First-principles data

1. Cd2ZnS3(100) surface (space group I-4m2, no. 119), 8.1 Å thick film: PBE+D3(BJ) valence band maximum below the vacuum level 5.98 eV
2. 6H-ZnS(10-10) surface, 4.4 Å thick film: DFT (r2SCAN) valence band maximum below the vacuum level 5.12 eV; vs lab value: ZnS (phase not stated): ionisation energy = 7.6 eV
3. chalcopyrite In0.5Ga0.5P(110) surface, 8.0 Å thick film: HSE06@PBE valence band maximum below the vacuum level 5.68 eV
4. CsKSnCl6(110) surface (space group F-43m, no. 216), 7.4 Å thick film: DFT (PBE) valence band maximum below the vacuum level 7.18 eV
5. rock-salt YbS(001) surface, 8.5 Å thick film: DFT (r2SCAN) (remark: 4f levels left out) valence band maximum below the vacuum level 5.03 eV
6. orthorhombic GeS, 2D form, 2L: rev-vdW-DF2 valence band maximum below the vacuum level 5.09 eV; vs lab value: GeS (orthorhombic (GeS-type, Pnma)): ionisation energy = 5.7 eV (photoemission)
7. GeBiSbTe4 (space group Pm, no. 6), 2D form, 1L nanosheet: HSE06@PBE (remark: doubtful) valence band maximum below the vacuum level 5.37 eV
8. orthorhombic Sb2Se3, 2D form, 1L nanosheet: HSE06@PBE valence band maximum below the vacuum level 5.62 eV; vs lab value: Sb2Se3 (orthorhombic, Pbnm setting, Pnma): ionisation energy = 5.13 eV ((100) face, XPS valence band edge and secondary electron cut-off)
9. YAgTe2(100) surface (space group P-42_1m, no. 113), 6.9 Å thick film: DFT (PBEsol) valence band maximum below the vacuum level 5.38 eV
10. hexagonal GeO2(0001) surface, 13.3 Å thick film: PBEsol+SOC valence band maximum below the vacuum level 8.35 eV
11. Nb2O5 (space group P2_1/m, no. 11), 2D form, 1L nanosheet: DFT (PBE) valence band maximum below the vacuum level 9.31 eV; vs lab value: Nb2O5 (phase not stated): ionisation energy = 7.79 eV
12. Al2NP(11-20) surface (space group R3m, no. 160), 6.9 Å thick film: TPSS valence band maximum below the vacuum level 5.29 eV